Computed values

| Crystal | Symmetry | Functional | Volume [Å³ per atom] | measured |
|---|---|---|---|---|
| NH4WCl6 | C2/c, #15 | r²SCAN+U+rVV10 | 17.4 | volume 17.64 Å³/atom (diffraction) |
| KSrHgI5 | C2/c, #15 | r²SCAN+rVV10 | 45.5 | - |
| MnSn2F6 | C2/c, #15 | r²SCAN+U+rVV10 | 17.5 | - |
| V2Pd5Pt5 | C2/m | DFT-r2SCAN | 14.7 | - |